Ti4MoWC4 (Pm) by r2SCAN => volume per atom 12 Å^3/atom
NaAgCdGeSe4 (I-4), -0.5% uniaxial strain along [100] by r2SCAN => volume per atom 27 Å^3/atom
rhombohedral AsGa₄In₃P₆ (R3m, #160) by r2SCAN => volume per atom 23 Å^3/atom
ilmenite-type MnNiO₃, (0001) biaxial strain, ε = -2% by PBEsol => volume per atom 9 Å^3/atom
orthorhombic CaCdGa₃ (F222, #22) by PBEsol => volume per atom 20 Å^3/atom
trigonal S₂SeTeZn₄ (P3m1, #156) by PET-OMat-S+D3(BJ) (machine-learned potential) => volume per atom 22 Å^3/atom
hexagonal NV₃ (P6₃22, #182) by rMS-RPBEl => volume per atom 11 Å^3/atom
zinc-blende aluminum antimonide, [111] axis strained uniaxially by -2% by r2SCAN => volume per atom 29 Å^3/atom; vs experimental value: unstrained AlSb (F-43m): volume = 28.86 Å³/atom (diffraction)
monoclinic Au₂BiCsK₃Sb (Pm, #6) by SevenNet-l3i5 (machine-learned potential) (remark: doubtful: it relaxed to a cell whose proportions differ from the given one's by over 8%) => volume per atom 39 Å^3/atom
InGaAl2N4 (Pmm2) by PBEsol => volume per atom 12 Å^3/atom
rhombohedral C₂Mo₂Nb (R-3m, #166) by HSE06 => volume per atom 12 Å^3/atom
rhombohedral WTe₂ (tungsten ditelluride) (R3m, #160) by LDA => volume per atom 24 Å^3/atom
monoclinic BaCd₂Cs₂Se₄ (C2/m, #12), [100] axis strained uniaxially by +2.4% by PBEsol => volume per atom 35 Å^3/atom
tetragonal AuH₅Li₂ (I4mm, #107) by PBEsol => volume per atom 9 Å^3/atom
rhombohedral Cl₆LuNa₃ (R3, #146) by r2SCAN => volume per atom 26 Å^3/atom
Ca2Pt5AuAl4 (Cmmm), +0.75% uniaxial strain along [001] by CHGNet 0.3.0 (machine-learned potential) => volume per atom 18 Å^3/atom